DFT results

BaCu2S2 (I4/mmm, #139)
functional: vdW-DF-cx
cell volume per atom: 18.8 Å^3/atom
experiment: BaCu2S2 (Pnma): volume = 19.51 Å³/atom (diffraction)

TiMnTe4 (P-3m1), +3% biaxial strain in the (0001) plane
functional: BEEF-vdW
computed VBM–CBM gap: 0.00 eV

Hg7Se5Te2 (R3m), +1.5% biaxial strain in the (0001) plane
functional: r²SCAN
lattice parameter along the a axis: 4.526 angstrom
length of lattice vector c: 75.44 angstrom
crystallographic density Dx: 7.645 g cm⁻³
average nearest-neighbor distance ⟨dNN⟩: 2.710 angstrom
minimum distance from Te to its nearest neighbors: 2.810 angstrom
first-shell Te bond distance (max.): 2.847 angstrom

HfNiPb (Pnma)
functional: PET-OMat-S (machine-learned potential)
cell volume per atom: 19.4 Å^3/atom

Na2AuGaF6 (C2/m, #12), under biaxial strain of +0.5% in the (100) plane
functional: HSE
cell volume per atom: 15.0 Å^3/atom

Sb3Ga3N5As (P3m1)
functional: HSE06+D3(BJ)
density of states N(E) averaged over approximately EF ± 0.4 eV: 0.152 states/eV per atom

barium titanium selenide (P63/mmc, #194)
functional: optPBE-vdW
cell volume per atom: 26.5 Å^3/atom

SrWNiAs2 (I-4m2)
functional: MACE-MPA-0 (machine-learned potential)
modulus of rigidity (Hill average): 24.05 GPa
Young's modulus (Voigt–Reuss–Hill average): 65.08 GPa
elastic constant C11: 113.8 GPa
elastic constant C12: 66.16 GPa
elastic constant C13: 55.40 GPa
elastic constant C33: 90.97 GPa